Calculated properties

Calculations on Pb₂InNbO₆ (space group Amm2, no. 38) (+2% equibiaxial strain in (100)) with PBE yield a maximum first-shell bond length around oxygen of 2.722 Å and a strain perpendicular to the (100) plane of -1.429 %.
Calculations on ZrGeO₄ (space group Cmmm, no. 65) with PET-OMAD-S (machine-learned potential) yield a volume per atom of 11.1 Å³ per atom. In experiments on ZrGeO4 (I41/a), the volume is 10.41 Å³/atom (diffraction).